When Al5 Rh1 W2 (space group P4/mmm) is calculated with r²SCAN+rVV10 (remark: doubtful: it includes the strain energy of another functional's geometry), the E_form is -0.1 eV/atom.
We ran SevenNet-l3i5 (machine-learned potential) on Al6 Ti1 W1 (space group P4/mmm) and found that its E_form is -0.3 eV/atom.
When tetragonal TiH2 (under 12 GPa) is calculated with AM05, the density of states within about 0.2 eV of the Fermi energy is 0.291 states/eV per atom and the Fermi velocity averaged over the Fermi surface is 2.920 10⁵ m/s.
We ran DFT-PBEsol on BaSi (space group Cmcm) (remark: without LO-TO splitting) and found that its maximum zone-center phonon frequency (no LO-TO splitting) is 348 cm⁻¹.
We ran DFT-PBE on marcasite-type RuP2 (space group Pnnm) and found that its V/N is 15 Å³ per atom. In the lab, RuP2 (Pnnm) shows a volume of 14.42 Å³/atom (diffraction).
When rock-salt TaC (space group Fm-3m) (at 10 GPa) is calculated with DFT-PBEsol, the unit-cell edge length a is 4.400 angstrom, the volumetric mass density is 15.05 g cm⁻³, the mean nearest-neighbour distance is 2.200 angstrom, the shortest Ta–X distance (X in the first shell) is 2.200 angstrom, the distance from Ta to its farthest first-shell neighbor is 2.200 angstrom and the (V − V0)/V0 is -2.711 %. Experimentally, TaC (Fm-3m) at ambient pressure has a = 4.45 Å. Experimentally, TaC (NaCl type, Fm-3m) at ambient pressure has a density of 14.5 g/cm³ (X-ray density).
When 2H-SiC (+0.8% biaxial strain parallel to (0001)) is calculated with DFT-PBEsol (remark: without LO-TO splitting), the maximum zone-center phonon frequency (no LO-TO splitting) is 819 cm⁻¹. As measured, unstrained SiC (3-layer polytype, F-43m) has a highest zone-centre phonon of 795 cm⁻¹ (Raman).
We ran vdW-DF-cx on Ga1 In2 N3 (space group Immm) (lattice parameters set to Sc2GaN3 values) and found that its electron effective mass m* is 0.27 mₑ.